DFT results

Task: estimate the HSE result for Y4AgCd in P4/mmm.
Answer: calculated band gap 0.00 eV

Q: What does AM05 give for BaCdGaGe2 in I-4m2?
A: The density of states within about 0.2 eV of the Fermi level is 0.358 states/eV per atom.

Q: What does HSE give for SrPd2SiAs in I4mm (on the lattice of SrPd2SiP) (remark: without LO-TO splitting)?
A: The highest zone-center phonon frequency is 359 cm⁻¹.

Task: estimate the GGA-PBEsol result for CO2 in C2 (-3% biaxial strain in the (001) plane) (remark: without LO-TO splitting).
Answer: highest zone-center phonon frequency 1329 cm⁻¹
Measurements on CO2 (alpha-CO2 (cubic), Pa-3) find a highest zone-centre phonon of 2344 cm⁻¹ (film, 65 K, infrared transmission spectroscopy).